HSE06 predicts that orthorhombic PbSi<sub>3</sub>CGe<sub>3</sub> (Pmm2) (+3.6% biaxial strain in the (100) plane, other dimensions held) has a lowest optical phonon at the zone centre (negative if imaginary) of 79.39 cm⁻¹.
HSE06 predicts that monoclinic Pd<sub>5</sub>Ge (C2/m) has a formation energy of -0.42 eV per atom.
LDA gives orthorhombic BeZn<sub>4</sub>SeTe<sub>4</sub> (Imm2) (+1.5% biaxial strain in the (001) plane) a calculated band gap of 1.20 eV.
MACE-MPA-0 (machine-learned potential) gives rhombohedral Ir<sub>4</sub>P<sub>4</sub>Te<sub>3</sub>S (R3) (-1.5% biaxial strain in the (0001) plane) a volume of 17.8 Å³ per atom.
rVV10 gives monoclinic CoGe<sub>2</sub>I<sub>6</sub> (C2/m) a shear modulus (Hill average) of 9.61 GPa, a Young's modulus (Hill average) of 24.86 GPa, a largest spin moment on one atom of 2.383 μB and a Poisson's ratio (Hill average) of 0.294.
PBEsol gives rhombohedral ScLiSe<sub>2</sub> (R3m) an elastic constant C44 of -3.74 GPa.
HSE06+BSE predicts that monoclinic GaSBr (C2/m) (on the lattice of AlSBr) has a binding energy of the lowest direct exciton of 0.755 eV, an energy of the lowest bright exciton of 2.842 eV and a refractive index at 589 nm with excitons of 2.178.
rVV10 gives trigonal TiMo<sub>3</sub>Se<sub>2</sub>Te<sub>6</sub> (P3m1) (-1% uniaxial strain along [1-100]) (remark: without LO-TO splitting) a highest zone-center phonon of 300 cm⁻¹.
In the lab, NaCuSe (P4/nmm) at ambient pressure shows a volume of 19.11 Å³/atom (diffraction). r2SCAN gives orthorhombic NaCuSe (Cmcm) (at 8 GPa) a volume of 17.8 Å³ per atom.
PBEsol gives tetragonal Mn<sub>2</sub>OsAl<sub>3</sub> (P4/mmm) a volume of 12.9 Å³ per atom.
r2SCAN gives monoclinic Na<sub>2</sub>Li<sub>2</sub>SnO<sub>4</sub> (C2/m) (remark: doubtful) a hole mass (harmonic mean over directions) of 1.783 m_e.
r2SCAN gives tetragonal GeHf<sub>2</sub>SiSb<sub>2</sub> (P-4m2) (on the lattice of GeNb2SiSb2) a resistivity times mean free path, ρλ (along c) of 48.12 10⁻¹⁶ Ω m².